Computed values

At the PBEsol+DMFT level, SnTi2O (space group #65) shows a calculated bandgap energy of 0.00 eV.
According to HSE, BaAgP (space group #187) (uniaxially strained by -4.5% along [0001], zero transverse strain) has a calculated bandgap energy of 0.79 eV.
According to HSE, Pb2Zn2SSe3 (space group #160) (lattice parameters set to Hg2Zn2SSe3 values) has a calculated bandgap energy of 0.96 eV.
At the evGW0@r²SCAN level, NaGeSb (space group #186) shows a calculated bandgap energy of 0.62 eV.
At the HSE level, Cs2SnHgCl6 (space group R-3) shows a calculated bandgap energy of 1.14 eV.
At the PBEsol+DMFT level, TiFeCoSi (space group #216) (lattice parameters set to CrFeCoSi values) shows a calculated bandgap energy of 0.00 eV.
At the HSEsol level, PdNi2Ga (space group P4/mmm) (-1.6% biaxial strain in the (110) plane) shows a calculated bandgap energy of 0.00 eV.
According to HISS, Cd2PtAg (space group #47) (lattice parameters set to Mg2PtAg values) has a calculated bandgap energy of 0.00 eV.
According to HSE, HfNb3N4 (space group #25) has a calculated bandgap energy of 0.00 eV.
At the HSE level, MgCdSi2As4 (space group I-4) shows a calculated bandgap energy of 1.88 eV.
According to HSE, ZrS2 (space group Pca21) has a calculated bandgap energy of 1.76 eV. When ZrS2 (phase not stated) is measured, the band gap is 1.68 eV (single crystal, 298 K, indirect, E perpendicular to c, optical transmission).
According to DSH, InBr (space group #225) has a calculated bandgap energy of 2.11 eV. In experiments on InBr (Cmcm), the band gap is 2.13 eV (single crystal, 2 K, wavelength-modulated absorption).